Compound & Symmetry & System & Method & Remark & Result & experiment \\
\hline
rhombohedral HfAs & R3m, No. 160 & - & DFT (PBEsol) & doubtful & bulk resistivity at room temperature 44.6 μΩ cm & - \\
orthorhombic SbOF & Pna21, No. 33 & - & r2SCAN+D3(BJ) & - & mean atomic volume 16.9 A^3/atom & SbOF (Pnma): volume = 16.62 Å³/atom (diffraction) \\
trigonal ScLiS2 & P3m1, No. 156 & - & DFT (r2SCAN) & - & mean atomic volume 19.6 A^3/atom & - \\
orthorhombic Sr4NiPtCu2P4 & Imm2, No. 44 & (001) in-plane biaxial strain of -1% & DFT (PBEsol) & - & lowest Γ-point phonon frequency excluding acoustic modes (imaginary reported as negative) 81.12 cm-1 & - \\
triclinic Bi2Te3S & P1, No. 1 & - & hybrid DFT (HSE06) & - & computed bandgap 0.43 eV & - \\
MgScCu4 & F-43m & -2% uniaxial strain along [111] & SevenNet-l3i5 (machine-learned potential) & - & lowest Γ-point phonon frequency excluding acoustic modes (imaginary reported as negative) 89.75 cm-1 & - \\
Ge2Si2C & R3m & +2.4% biaxial strain in the (0001) plane, other dimensions held & DFT (PBEsol) & - & lowest Γ-point phonon frequency excluding acoustic modes (imaginary reported as negative) 51.75 cm-1 & - \\
ZrSn2S4Se2 & P3m1 & - & r2SCAN+D3(BJ) & - & lowest Γ-point phonon frequency excluding acoustic modes (imaginary reported as negative) 21.17 cm-1 & - \\
tetragonal Ti5NbRh2 & P-4m2, No. 115 & - & DFT-LDA & - & density of states within about 0.2 eV of the Fermi energy 1.335 states/eV per atom & - \\
orthorhombic MgGeZn2S2O2 & Pmm2, No. 25 & - & hybrid DFT (HSE06) & doubtful: the cell and its end members may not have kept one structure & ΔE_mix vs. Pmm2 MgGeZn2O4 and Pmm2 MgGeZn2S4 51.97 meV/atom & - \\
TiAl3-type Pd3In & - & (110) in-plane biaxial strain of -1% & DFT-LDA & - & density of states within about 0.2 eV of the Fermi energy 0.410 states/eV per atom; average band velocity magnitude at E_F 6.355 10⁵ m/s; E_strain 2.205 meV/atom; mean biaxial stress (tension positive) -2.326 GPa & - \\
InAlWO6 & P-31c & - & DFT (r2SCAN) & - & computed bandgap 3.06 eV & - \\
monoclinic Ti4MoWAl6 & C2/m, No. 12 & +1.6% strain along the [010] axis, no transverse cell relaxation & DFT (PBEsol) & - & lowest Γ-point phonon frequency excluding acoustic modes (imaginary reported as negative) 116.9 cm-1 & - \\
tetragonal MgNb2Ti & P4/mmm, No. 123 & at the lattice parameters of MgZr2Ti & hybrid DFT (HSE06) & - & density of states within about 0.2 eV of the Fermi energy 1.108 states/eV per atom; average band velocity magnitude at E_F 2.405 10⁵ m/s & - \\
α-cristobalite SiO2 & P41212 & - & hybrid DFT (HSE06) & - & computed bandgap 7.42 eV & SiO2 (amorphous, fused silica): band gap = 9.0 eV (298 K) \\
cubic MgHf3N4 & Pm-3m, No. 221 & - & SCAN & - & ΔE_f -1.91 eV per atom & - \\
gamma-Ni2SiO4 & - & (111) in-plane biaxial strain of +3% & hybrid DFT (HSE06) & - & lowest Γ-point phonon frequency excluding acoustic modes (imaginary reported as negative) 151.9 cm-1 & - \\
tetragonal Sr3BN3 & P4/mmm, No. 123 & - & TASK & doubtful & hole eff. mass (directional harmonic avg.) 0.667 m_e & - \\
orthorhombic RbHgAuS2 & Cmme, No. 67 & - & hybrid DFT (HSE06) & - & computed bandgap 2.25 eV & - \\
AlGaAsSb & Cc & - & DFT-LDA & - & lowest Γ-point phonon frequency excluding acoustic modes (imaginary reported as negative) 68.20 cm-1 & - \\
Au3Ag2 & C2/m & - & hybrid DFT (HSE06) & - & density of states within about 0.2 eV of the Fermi energy 0.216 states/eV per atom & - \\
orthorhombic Ti4Co3Cu & Pmmm, No. 47 & +1.5% shear deformation between [100] and [010] & vdW-DF2 & - & density of states within about 0.2 eV of the Fermi energy 0.998 states/eV per atom; spin polarization ratio near the Fermi energy 34.75 %; maximum spin magnetic moment on a single atom 0.825 Bohr magnetons & - \\
orthorhombic Ba2SrMg & Cmmm, No. 65 & - & optB86b-vdW & - & density of states within about 0.4 eV of the Fermi energy 1.322 states/eV per atom & - \\
cubic HfRhCo4 & F-43m, No. 216 & at the lattice parameters of NbRhCo4 & DFT (PBEsol) & - & density of states within about 0.2 eV of the Fermi energy 1.292 states/eV per atom; spin polarization ratio near the Fermi energy -63.89 %; maximum spin magnetic moment on a single atom 1.472 Bohr magnetons & - \\